Computed values

cubic CoLaSi (#198) by DFT (PBE) → net spin moment 0.0 μB/atom
schiavinatoite (BNbO4) by DD-r²SCANH with spin-orbit coupling → minimum direct energy gap less the fundamental gap with the dielectric-dependent hybrid DD-r²SCANH 0.03 eV
TaNbN (P31m) by DFT (PBEsol) (remark: metallic, and in good metals electrons carry most of the heat) → average sound velocity vm 3.90 km s⁻¹, longitudinal sound velocity along the fastest direction 6.71 km s⁻¹, lowest elastic wave velocity along any direction 3.22 km s⁻¹, longitudinal acoustic impedance of the polycrystalline aggregate 77.1 MRayl, minimum lattice thermal conductivity at room temperature (Cahill model) 1.13 W/m·K
trigonal Ba2CoO6Pt (#164) by DFT (r2SCAN) (remark: the magnetic order is undecided) → maximum local magnetic moment 0.62 μB, net magnetization 0.08 T, unsigned degree of spin polarisation at EF 100 %, energy by which FM order is favored over the best competing order 3 meV per magnetic atom
monoclinic LuO6Sr2Ta (#14) by G0W0 with spin-orbit coupling → calculated band gap 5.8 eV
hexagonal GaS2Zr (#194) by DFT (r2SCAN) → volume 20 Å³ per atom
tetragonal H2MnNi3 (#123) by DFT (r2SCAN) → maximum local magnetic moment 3.33 μB, net magnetization 1.20 T, unsigned degree of spin polarisation at EF 16 %, energy by which FM order is favored over the best competing order 49 meV per magnetic atom
cubic Au4GdIn3 (#229) by DFT (PBE) → formation energy -0.4 eV per atom
BaSi2O2N2 (Cmc21) by DFT (r2SCAN) → net spin moment 0.0 μB/atom
KTlBr2 (P4/mmm) by DFT (r2SCAN) → electronic contribution to the dielectric constant from r2SCAN 3.53
ferroelectric sodium nitrite by r²SCAN+rVV10 → density ρ 2.27 g cm⁻³, formation energy with respect to competing phases 31 meV per atom, cohesive energy (E_coh) 3.88 eV per atom [expt.: density = 2.168 g/cm³ (body-centered orthorhombic)]
Au3SeBr (R3m) by r²SCAN+D4 → density ρ 9.28 g cm⁻³
cubic AcBaFeMnO6 (#216) by DFT (r2SCAN) → calculated Eg (direct) 1.47 eV
trigonal Au6Cs4S5 (#157) by r²SCAN+rVV10 → volume 31 Å³ per atom [expt.: volume = 32.04 Å³/atom (diffraction)]
tetragonal Al4Mn8Y (#119) by DFT (r2SCAN) → net spin moment 0.0 μB/atom
monoclinic Bi3Cs6Ga (#11) by r²SCAN+rVV10 → shear elastic modulus 8 GPa, modulus of elasticity in tension 20 GPa